First-principles data

compound  space group  case  experimental value  method  cell volume per atom [A^3/atom]
tantalum vanadium sulfide TaVS₅  #107  -  -  PET-OMat-S (machine-learned potential)  32
thortveitite-type Mg2As2O7  C2/m  +1% biaxial strain in the (001) plane  unstrained Mg2As2O7 (C2/m): volume = 11.77 Å³/atom (diffraction)  GGA-PBEsol  12
B20 CoSi  #198  -  -  PET-OMat-S+D3(BJ) (machine-learned potential)  10
magnesium zinc oxide MgZnO₂  #156  -0.8% uniaxial strain along [11-20]  -  GGA-PBE  12
cadmium zinc sulfide Cd₃ZnS₄  #8  +2.4% uniaxial strain along [100]  -  optB88-vdW  25
AlGaPN  #6  -  -  GGA-PBEsol  15
CuIn2Se3Br  P1  -  -  GGA-PBE  29
Eu2STe  P4/mmm  -  -  MACE-MPA-0 (machine-learned potential)  31
Co3Cu3Cd2N2  P-4m2  +2.4% biaxial strain in the (001) plane  -  PET-OMat-S (machine-learned potential)  12
MgSnO3  Cm  -  -  MACE-MPA-0 (machine-learned potential)  12
B2 CoGa  #221  -3% biaxial strain in the (001) plane  unstrained CoGa (Pm-3m): volume = 11.98 Å³/atom (diffraction)  GGA-PBEsol  11
27R-SiC  -  -  volume = 10.34 Å³/atom (27-layer polytype, diffraction)  non-SCC DFTB (tight binding)  11